First-principles data

| compound | symmetry | case | functional | average volume per atom [A^3/atom] | measured |
|---|---|---|---|---|---|
| TaW$_2$MoSi$_8$ | Cmmm, orthorhombic | - | r2SCAN+SOC | 13.6 | - |
| Ta3Se | Pm-3n | - | PET-OMat-S (machine-learned potential) | 17.6 | - |
| Ta$_2$NbSn$_3$Se$_6$ | P$\bar{6}$2m, hexagonal | - | N12 | 22.7 | - |
| Ti$_2$V$_3$Ni | R$\bar{3}$m, rhombohedral | - | MACE-MPA-0 (machine-learned potential) | 14.3 | - |
| Si$_5$Ge$_3$ | P1, triclinic | - | DFT-PBEsol | 18.9 | - |
| Y$_4$RuAg$_3$ | P4/mmm, tetragonal | - | PET-OMat-S (machine-learned potential) | 23.0 | - |
| SrGa$_2$P$_2$ | R$\bar{3}$m, rhombohedral | - | CAM-B3LYP | 22.6 | - |
| Ca$_4$AsSeSCl | I$\bar{4}$m2, tetragonal | - | DFT-PBEsol | 24.3 | - |
| Ca3ZnO4 | Cmmm | - | DFT (r2SCAN) | 12.8 | - |
| TaTi$_5$C$_3$N$_3$ | P4mm, tetragonal | - | hybrid DFT (HSE06) | 9.9 | - |
| Ta$_3$VWCr | Imm2, orthorhombic | - | SevenNet-0 (machine-learned potential) | 16.1 | - |
| SiGe | P$\bar{6}$m2, hexagonal | - | DFT-PBEsol | 21.3 | - |
| WPd$_3$In$_2$ | P4/mmm, tetragonal | - | SCAN+rVV10 | 16.2 | - |
| Ca$_2$BiSbO$_6$ | R$\bar{3}$, rhombohedral | pressure: 2 GPa | DFT-PBEsol | 13.8 | - |
| MgHgSn2As4 | I-4 | - | DFT (r2SCAN) | 28.0 | - |
| GaAl$_2$Sb$_3$ | Cmc2$_1$, orthorhombic | - | r2SCAN+D3(BJ)-ATM | 28.9 | - |
| Ga3Al2P5 | Imm2 | - | PET-OMat-S (machine-learned potential) | 20.9 | - |
| Hf2WAl3 | R-3m | - | rMS-RPBEl | 17.5 | - |
| A15 Cr$_3$Si | - | (001) plane strained biaxially by -2.4% | PET-OMat-S (machine-learned potential) | 11.1 | unstrained Cr3Si (Pm-3n): volume = 11.81 Å³/atom (diffraction) |
| BaMnZnF$_6$ | P312, trigonal | - | LDA+U | 15.2 | - |
| ZrRhPdCu | Pmmm, orthorhombic | - | PET-OMat-S (machine-learned potential) | 15.4 | - |
| L12 Au$_3$Cu | - | (110) plane strained biaxially by +1% | hybrid DFT (HSE06) | 16.4 | unstrained Au3Cu (Pm-3m): volume = 17.07 Å³/atom (diffraction) |
| ScAu$_2$Sb | P4/mmm, tetragonal | - | OFR2 | 19.4 | - |
| InSbO$_3$ | R3m, rhombohedral | - | hybrid DFT (HSE06) | 15.9 | - |